[DFT-r2SCAN] MgHg3S2Te2 [R3m]: volume = 30.2 Å³ per atom
[HISS+SOC] C15 Cr2Nb, +0.8% uniaxial strain along [001]: volume = 13.4 Å³ per atom [measured: unstrained Cr2Nb (Fd-3m): volume = 14.13 Å³/atom (diffraction)]